First-principles data

We ran r2SCAN+rVV10 on SrSnP (P4/nmm) and found that its volume is 28 Å³ per atom.
We ran r2SCAN on UCo2Ge2 (I4/mmm) and found that its volume is 16 Å³ per atom. In experiments on it, the volume is 15.81 Å³/atom (diffraction).
When Cs2BaW2O8 (R-3m) is calculated with r2SCAN, the volume is 20 Å³ per atom.
We ran r2SCAN+rVV10 on ordered Cs0.5Rb0.5S (Pmmn) and found that its volume is 39 Å³ per atom.
We ran r2SCAN+rVV10 on CsPd2Pb3 (P-6m2) and found that its volume is 28 Å³ per atom.
We ran PBE on γ-TiCu (P4/nmm) and found that its volume is 14 Å³ per atom. In experiments on it, the volume is 14.22 Å³/atom (diffraction).
When Mg2RuH6 (Fm-3m) is calculated with r2SCAN+rVV10, the volume is 8 Å³ per atom.
We ran r2SCAN+rVV10 on K3WP3 (Cmc2_1) and found that its volume is 31 Å³ per atom.
We ran r2SCAN on rhombohedral perovskite lanthanum gallium oxide (spin polarization neglected) and found that its volume is 12 Å³ per atom. Experimentally, LaGaO3 (R-3c) has a volume of 11.91 Å³/atom (diffraction).
We ran r2SCAN+rVV10 on SrThSb (P4/nmm) and found that its volume is 34 Å³ per atom.
We ran r2SCAN+rVV10 on alpha-gallium germanium telluride and found that its volume is 28 Å³ per atom.
We ran r2SCAN on Ca2ScP2I (P-3m1) and found that its volume is 25 Å³ per atom.
We ran r2SCAN on PaAl4 (Imma) and found that its volume is 19 Å³ per atom.
We ran HSE06+D3 on ZnInIO6 (P321) and found that its volume is 11 Å³ per atom.
When BaCaSbH (P4/nmm) is calculated with r2SCAN+rVV10, the volume is 27 Å³ per atom.
We ran r2SCAN on TmAlO3 perovskite and found that its volume is 10 Å³ per atom.
When Y2HgSe4 (P-3m1) is calculated with r2SCAN+rVV10, the volume is 29 Å³ per atom.
When VIrGe (Pnma) is calculated with r2SCAN, the volume is 15 Å³ per atom.
When MgInF3 (Pm-3m) is calculated with r2SCAN+rVV10, the volume is 13 Å³ per atom.
When SrSn3S4 (Cmc21) is calculated with r2SCAN, the volume is 26 Å³ per atom.
When scheelite-type CaMoO4 (I41/a) is calculated with r2SCAN, the volume is 13 Å³ per atom. In experiments on it, the volume is 12.99 Å³/atom (298 K, diffraction).
When GdLu2Cd3 (P4/mmm) is calculated with r2SCAN, the volume is 25 Å³ per atom.
When ThSnI6 (P21/m) is calculated with r2SCAN+rVV10, the volume is 38 Å³ per atom.
We ran r2SCAN on BaHo3Ir3 (P4/nmm) and found that its volume is 24 Å³ per atom.